Q: What does evGW0@r²SCAN give for hexagonal TeZn (P6_3mc) (+2.4% biaxial strain in the (0001) plane, other dimensions held)?
A: The computed band gap is 2.33 eV.
Experiment gives TeZn (P63mc) a band gap of 2.3 eV (nanostructure, micro-photoluminescence of single nanowires at room temperature).

Task: estimate the LDA result for Ti4CSb2P (P-3m1).
Answer: computed band gap 0.00 eV